Calculated properties

r²SCAN gives Ti5WMn4 in P4/mmm (at 16 GPa) a lattice constant a of 2.907 Å, a cell length c of 14.97 Å, a crystal density of 8.440 g/cm³, an avg. NN distance rNN of 2.509 Å, a shortest Ti–neighbor distance in the first coordination shell of 2.462 Å and a longest Ti bond length in the first coordination shell of 2.907 Å. r²SCAN gives orthorhombic WCu5 in Amm2, #38 (-3% isotropic strain within the (100) plane) a lattice constant a of 4.358 Å, a lattice parameter b of 2.444 Å, a cell length c of 13.46 Å, a crystal density of 11.62 g/cm³, an avg. NN distance rNN of 2.444 Å and a shortest W–neighbor distance in the first coordination shell of 2.444 Å. r2SCAN+D3(BJ) gives triclinic Hg3GeO4 in P1, #1 (-0.75% isotropic strain within the (100) plane) a lattice constant a of 5.234 Å, a lattice parameter b of 5.480 Å, a cell length c of 5.674 Å, a crystal density of 8.929 g/cm³, an avg. NN distance rNN of 1.894 Å and a shortest Ge–neighbor distance in the first coordination shell of 1.738 Å. r²SCAN gives Cs2Zn2SbP in P-6m2 (P-6m2 order with 0% unlike pairs) a lattice constant a of 4.363 Å, a cell length c of 11.89 Å, a crystal density of 4.652 g/cm³ and an avg. NN distance rNN of 2.949 Å. r²SCAN gives orthorhombic TiB in Pnma, #62 (-2.4% isotropic strain within the (010) plane) a lattice constant a of 5.958 Å, a lattice parameter b of 3.068 Å, a cell length c of 4.447 Å, a crystal density of 4.795 g/cm³, an avg. NN distance rNN of 2.065 Å and a shortest Ti–neighbor distance in the first coordination shell of 2.308 Å. Measurements on TiB (Pnma) find a = 6.14, c = 4.57 Å (polycrystal, Debye-Scherrer X-ray powder diffraction, on the paper's own axes). Measurements on unstrained TiB (orthorhombic, Pnma) find a density of 4.56 g/cm³ (theoretical (X-ray) density). r²SCAN gives tetragonal Ag12NiIn3 in P4/mmm, #123 a lattice constant a of 4.177 Å, a cell length c of 16.20 Å, a crystal density of 9.977 g/cm³, an avg. NN distance rNN of 2.877 Å, a shortest Ni–neighbor distance in the first coordination shell of 2.766 Å and a longest Ni bond length in the first coordination shell of 2.953 Å. r²SCAN gives orthorhombic MnFeGe in Pmmn, #59 (under an applied pressure of 6 GPa) a lattice constant a of 3.069 Å, a lattice parameter b of 3.840 Å, a cell length c of 6.519 Å, a crystal density of 7.929 g/cm³, an avg. NN distance rNN of 2.421 Å and a shortest Mn–neighbor distance in the first coordination shell of 2.435 Å. PBEsol gives hexagonal Nb2V3N5 in P-6m2, #187 a lattice constant a of 2.813 Å, a cell length c of 13.59 Å, a crystal density of 7.287 g/cm³ and an avg. NN distance rNN of 2.095 Å. r²SCAN predicts that orthorhombic Na2Pd3O4 in Immm, #71 has a lattice constant a of 3.059 Å, a lattice parameter b of 5.467 Å, a cell length c of 13.11 Å, a crystal density of 6.503 g/cm³ and an avg. NN distance rNN of 2.113 Å. Experimentally, it has a density of 6.5 g/cm³ (orthorhombic, X-ray density, X-ray diffraction). r²SCAN predicts that SnSi4 in I-4m2 (-2% biaxial strain in the (001) plane) has a lattice constant a of 3.916 Å, a cell length c of 28.87 Å, a crystal density of 3.466 g/cm³, an avg. NN distance rNN of 2.399 Å, a shortest Sn–neighbor distance in the first coordination shell of 2.538 Å and a longest Sn bond length in the first coordination shell of 2.539 Å. HSE06 gives monoclinic Y2SnTe4 in Cm, #8 (under an applied pressure of 1.5 GPa) a lattice constant a of 15.60 Å, a lattice parameter b of 4.341 Å, a cell length c of 7.825 Å, a crystal density of 5.701 g/cm³, an avg. NN distance rNN of 3.006 Å and a shortest Y–neighbor distance in the first coordination shell of 2.992 Å. r²SCAN gives orthorhombic MgHfTiO5 in Cmc2_1, #36 (+2.4% isotropic strain within the (001) plane) a lattice constant a of 3.954 Å, a lattice parameter b of 10.23 Å, a cell length c of 9.988 Å, a crystal density of 5.433 g/cm³, an avg. NN distance rNN of 1.964 Å and a shortest Hf–neighbor distance in the first coordination shell of 2.005 Å. PBEsol predicts that LiNbRuSi in F-43m has a lattice constant a of 5.985 Å, a crystal density of 7.096 g/cm³ and an avg. NN distance rNN of 2.591 Å. HSE06 predicts that rhombohedral CdGa4Sb4Se in R3m, #160 (-0.8% isotropic strain within the (0001) plane) has a lattice constant a of 4.302 Å, a cell length c of 53.46 Å, a crystal density of 5.565 g/cm³, an avg. NN distance rNN of 2.606 Å, a shortest Ga–neighbor distance in the first coordination shell of 2.445 Å and a longest Ga bond length in the first coordination shell of 2.665 Å. HSE06 predicts that rhombohedral InAl4N2P3 in R3m, #160 (+1% isotropic strain within the (0001) plane) has a lattice constant a of 3.678 Å, a cell length c of 44.59 Å, a crystal density of 3.278 g/cm³, an avg. NN distance rNN of 2.114 Å, a shortest P–neighbor distance in the first coordination shell of 2.301 Å and a longest P bond length in the first coordination shell of 2.533 Å. HSE06 predicts that monoclinic Sn2SeSO10 in C2, #5 (under an applied pressure of 3 GPa) has a lattice constant a of 6.897 Å, a lattice parameter b of 8.400 Å, a cell length c of 7.063 Å, a crystal density of 4.538 g/cm³, an avg. NN distance rNN of 1.651 Å and a shortest O–neighbor distance in the first coordination shell of 1.461 Å. r²SCAN gives BaAg2IrF8 in P2/m (+3% biaxial strain in the (100) plane) a lattice constant a of 4.302 Å, a lattice parameter b of 7.920 Å, a cell length c of 5.649 Å, a crystal density of 6.087 g/cm³, an avg. NN distance rNN of 2.170 Å and a shortest F–neighbor distance in the first coordination shell of 1.942 Å. r²SCAN predicts that tetragonal BaSrTi2O6 in P4/mmm, #123 has a lattice constant a of 3.956 Å, a cell length c of 7.909 Å, a crystal density of 5.589 g/cm³, an avg. NN distance rNN of 2.130 Å, a shortest Ba–neighbor distance in the first coordination shell of 2.797 Å and a longest Ba bond length in the first coordination shell of 2.841 Å. r²SCAN gives cubic ZrCu4Cd in F-43m, #216 a lattice constant a of 7.000 Å, a crystal density of 8.867 g/cm³ and an avg. NN distance rNN of 2.615 Å. r²SCAN gives tetragonal Ru5Pt4 in I4/mmm, #139 (uniaxial strain ∥ [110]: +3%) a lattice constant a of 8.271 Å, a cell length c of 3.805 Å, a crystal density of 16.42 g/cm³, an avg. NN distance rNN of 2.658 Å, a shortest Pt–neighbor distance in the first coordination shell of 2.664 Å and a longest Pt bond length in the first coordination shell of 2.906 Å. PBEsol predicts that monoclinic AuSn4InSb4 in P2, #3 (under an applied pressure of 4.5 GPa) has a lattice constant a of 6.477 Å, a lattice parameter b of 6.373 Å, a cell length c of 6.486 Å, a crystal density of 8.533 g/cm³, an avg. NN distance rNN of 2.874 Å and a shortest Au–neighbor distance in the first coordination shell of 2.840 Å. r²SCAN predicts that Li2CuAsS4 in I-42m has a lattice constant a of 5.265 Å, a cell length c of 11.07 Å, a crystal density of 3.036 g/cm³ and an avg. NN distance rNN of 2.261 Å. PBEsol predicts that wurtzite MgSe in P63mc (-2.25% uniaxial strain along [1-100]) has a lattice constant a of 4.160 Å, a cell length c of 6.820 Å, a crystal density of 3.301 g/cm³, an avg. NN distance rNN of 2.557 Å, a shortest Se–neighbor distance in the first coordination shell of 2.557 Å and a longest Se bond length in the first coordination shell of 2.574 Å. Experimentally, unstrained MgSe (hexagonal, P63mc) has a = 4.145, c = 6.723 Å. Experimentally, unstrained MgSe (phase not stated) has a density of 4.21 g/cm³. r²SCAN gives orthorhombic Ti6W5Al in Immm, #71 (uniaxial strain ∥ [100]: +3%) a lattice constant a of 4.683 Å, a lattice parameter b of 6.245 Å, a cell length c of 13.28 Å, a crystal density of 10.54 g/cm³, an avg. NN distance rNN of 2.660 Å and a shortest Al–neighbor distance in the first coordination shell of 2.795 Å.